compound & space group & experiment & theory & mean atomic volume [Å3/atom] \\
\hline
K$_2$CaC$_2$O$_6$ & R$\bar{3}$m & volume 13.76 Å³/atom (diffraction) & MS2 & 14 \\
K (potassium) & Im$\bar{3}$m & volume 71.77 Å³/atom (66 K, diffraction) & PBE & 74 \\
monoclinic potassium chlorate & P2$_1$/m & volume 17.05 Å³/atom (diffraction) & HSE06+D3 & 17 \\
garnet-type Al$_2$Co$_3$Si$_3$O$_{12}$ & - & volume 9.41 Å³/atom (diffraction) & PBE0 & 9 \\